DFT results

| Compound | Symmetry | System | Functional | Remark | Calculated bandgap energy [eV] | measured |
|---|---|---|---|---|---|---|
| tetragonal lithium silver gallium sulfide LiAgGa2S4 | #121 | - | HSE06 | - | 2.63 | - |
| monoclinic MgCd2Se2Te | #8 | - | TASK | - | 2.55 | - |
| cubic titanium tantalum oxide Ti3TaO | #221 | - | HSE06 | - | 0.00 | - |
| orthorhombic In3AlNAs3 | #25 | at 2 GPa | HSE06 | doubtful | 0.25 | - |
| hexagonal strontium oxide SrO | #194 | - | M06-SX | - | 3.81 | SrO (NaCl type, Fm-3m): band gap 6.0 eV (approximate) |
| rhombohedral zinc zirconium nitride ZnZr2N | #166 | - | MS-PBEl | - | 0.00 | - |
| tetragonal rubidium cadmium fluoride Rb2CdF4 | #139 | +1.6% biaxial strain in the (001) plane | HSEsol | - | 5.84 | - |
| cubic ordered In0.25Ga0.75N | #215 | - | HSE06 | - | 2.15 | In0.25Ga0.75N (alloy, wurtzite, P63mc): band gap 2.71 eV (film, spectroscopic ellipsometry) |
| tetragonal Al3As2Sb | #119 | +2.25% biaxial strain in the (110) plane, other dimensions held | HSE06 | - | 1.65 | - |
| hexagonal yttrium thallium selenide YTlSe2 | #194 | -2% biaxial strain in the (0001) plane | WC | - | 1.17 | - |
| rhombohedral tin germanide Sn3Ge4 | #166 | - | HSE06 | - | 0.00 | - |
| Ga2O3 | R3m | - | TM | doubtful: the cell isn't fully relaxed | 1.93 | Ga2O3 (C2/m): band gap 4.9 eV (direct) |